First-principles data

Formula; Symmetry; Case; Method; Remark; Result; expt.
lithium bismuthate; R-3c; -; PBEsol; -; "a-axis lattice constant 5.404 Å; length of lattice vector c 14.22 Å; mass density 7.308 g/cm^3; mean nearest-neighbour (NN) spacing 1.952 Å; mean Li–neighbor distance (3 nearest neighbors) 1.912 Å"; -
Ti2NbTa2C5; R3m; B substituting for C (next to 3 Nb and 3 Ta), 20% B; WC; -; DOS within ~0.4 eV of E_F 0.304 states/eV per atom; -
WMo3Se4Te4; Pm; neutral Te-site vacancy (V_Te) (site 2 of 4), 24-atom simulation cell, with respect to the elemental phases; optB88-vdW; doubtful: it includes the strain energy of another functional's geometry; ΔE_f 2.40 eV; -
Hf3TiC2N2; P4mm; -; PBE; -; incompressibility 245 GPa; -
wurtzite indium phosphide(10-10) surface; -; 3.6 Å slab; PBE; -; calculated band gap E_g 1.72 eV; InP (P63mc): band gap = 1.42 eV (nanostructure, 300 K, photoluminescence)
B1 lithium bromide; -; neutral Br-site vacancy (V_Br), calculated in a cell of 54 atoms; PBE; -; "total magnetization of the cell 1 Bohr magnetons; maximum site-projected spin moment 0.024 Bohr magnetons"; -
CsTlClI; P4mm; neutral I-site vacancy (V_I), calculated in a cell of 32 atoms; LDA; -; "calculated largest gap near E_F 1.850 eV; calculated HOMO-LUMO energy gap ΔE_HL 0.000 eV"; -
NiCuAl; Cm; (010) surface, 5.5 Å film; PBE; -; surface energy γ 1.58 J m-2; -
Zr2NbC2N; P-3m1; -; PET-OMAD-S (machine-learned potential); -; lowest optical phonon frequency at Γ (imaginary shown as negative) 144.3 cm⁻¹; -
GeSc2Se2Te2(100) surface; Imm2; 5.7 Å slab; PBE; -; calculated smallest valence-to-conduction band gap at the same k-point 1.171 eV; -
Ca2Mg4AsBi3; P3m1; neutral Mg-on-Ca antisite (Mg_Ca) (6-fold site), 30-atom simulation cell, with respect to the elemental phases; PET-OMat-S+D3(BJ) (machine-learned potential); -; ΔE_f 1.87 eV; -
Cs3KF4; Pm-3m; -; PBEsol; -; V/N 24.9 Å3/atom; -
Pb3ZrTi2O9; Cmm2; substitutional Sb on the Ti site (Sb_Ti), 1 out of 4; PBEsol; -; "calculated largest gap near E_F 1.178 eV; calculated HOMO-LUMO energy gap ΔE_HL 0.041 eV"; -
FeB-type zirconium monogermanide(100) surface; -; 7.1 Å slab; PBE; -; DOS within ~0.2 eV of E_F 0.534 states/eV per atom; -
ZnAl2; P-3m1; substitutional Ga on the Zn site (Ga_Zn), -3% biaxial strain in the (0001) plane (cubic {111}), 1 in 9 substituted; LAK; doubtful: it includes the strain energy of another functional's geometry; substitutional energy 0.20 eV; -
α-Sn; Fd-3m; (001) surface, 10.0 Å film, hydrogen-capped; LDA; -; valence band maximum below the vacuum level 4.99 eV; -